{"compound": "Cu1 O4 Ru1", "space_group": "#14", "method": "r2SCAN+rVV10", "magnetization M [μ_B/atom]": 0.0}
{"compound": "Fe1 Ge1 Mn4", "space_group": "#65", "method": "r2SCAN meta-GGA", "bulk modulus [GPa]": 105}
{"compound": "Mo3 Te5", "space_group": "#12", "method": "r2SCAN+rVV10", "calculated bandgap energy [eV]": 0.0}
{"compound": "O13 Sr5 Ti5", "space_group": "#2", "method": "r2SCAN+U", "E_f [eV per atom]": -3.2}
{"compound": "Br5 Gd1 Lu1 Ru1 Y2", "space_group": "#1", "method": "r2SCAN meta-GGA", "average volume per atom [Å³ per atom]": 30}
{"compound": "Co1 Cu2 O5 Sb1", "space_group": "#14", "method": "r2SCAN+U+rVV10", "E_f [eV per atom]": -1.1}
{"compound": "Al1 Fe4 Ta2 V1", "space_group": "#123", "method": "r2SCAN meta-GGA", "G [GPa]": 101, "elastic modulus [GPa]": 257}
{"compound": "Ni3Fe2GeO11", "space_group": "R3m", "method": "r2SCAN+U", "mass density [g/cm³]": 4.78}
{"compound": "Ga2 Mn3 Ni6 Ru1 Sc6 (110) surface", "space_group": "#12", "method": "r2SCAN meta-GGA", "surface energy per unit area [J m⁻²]": 1.8}
{"compound": "Cu3FeGa2Rh2O9", "space_group": "P-6m2", "method": "r2SCAN+U+rVV10", "G [GPa]": 51, "elastic modulus [GPa]": 141}
{"compound": "O5 Sc2 Sn1", "space_group": "#2", "system": "no spin", "method": "r2SCAN+rVV10", "average volume per atom [Å³ per atom]": 12}
{"compound": "BiRuO4", "space_group": "P2/c", "method": "r2SCAN meta-GGA", "bulk modulus [GPa]": 138}
{"compound": "Co3 Mn3 Si2", "space_group": "#224", "method": "r2SCAN meta-GGA", "average volume per atom [Å³ per atom]": 11}
{"compound": "Au1 Br4 F24 Na1 Nb4 (001) surface", "space_group": "#2", "method": "r2SCAN+rVV10", "surface energy per unit area [J m⁻²]": 0.1}
{"compound": "Zr2RuO6", "space_group": "Pca21", "method": "r2SCAN meta-GGA", "maximum magnetic moment on an individual atom [μB]": 0.98, "saturation magnetization [T]": 0.00, "FM stabilisation energy against the most favourable competing order [meV per magnetic atom]": -49.1}
{"compound": "chromous sulfide", "space_group": "#194", "method": "r2SCAN meta-GGA", "average volume per atom [Å³ per atom]": 16, "experimental value": "volume 14.81 Å³/atom (diffraction)"}